Calculated properties

formula	symmetry	case	measured	theory	calculated band gap Eg [eV]
β-Li3Sb	-	-0.75% [111] uniaxial strain	unstrained Li3Sb (β, Fm-3m): band gap 1.25 eV	HSE06@PBE	1.19
α-BeSO4	-	ε_biax = +1% in the (001) plane	-	HSE06@PBE	8.99
magnesite (MgCO3)	R-3c	ε_biax = +1.6% in the (10-10) plane	-	RPBE	5.13
zinc blende AlAs	-	-	band gap 2.16 eV	vdW-DF2	1.82
K4CdSb2	R-3m	-	-	PBE0@PBE	1.96
K2S	Fm-3m	+1% [111] uniaxial strain	-	GW (G0W0 from LDA)	4.11
hexagonal LiIO3	-	-	band gap 4.43 eV (experimental indirect gap at room temperature)	PBE+D3	3.30
AgCuAl2	R3m	-	-	LDA	0.00
Ti2MoCN2	I4mm	-	-	r²SCAN+SOC	0.00
InI	Cmcm	at 4 gigapascals	-	GW (G0W0 from PBEsol)	0.77
marcasite-type FeSe2	-	ε_biax = +1.2% in the (100) plane	unstrained FeSe2 (Pnnm): band gap 0.9 eV	GW (G0W0 from PBE)	0.63
BaCO3	R3m	+4.5% uniaxial strain along [0001], other dimensions held	-	HSE06@PBE	6.28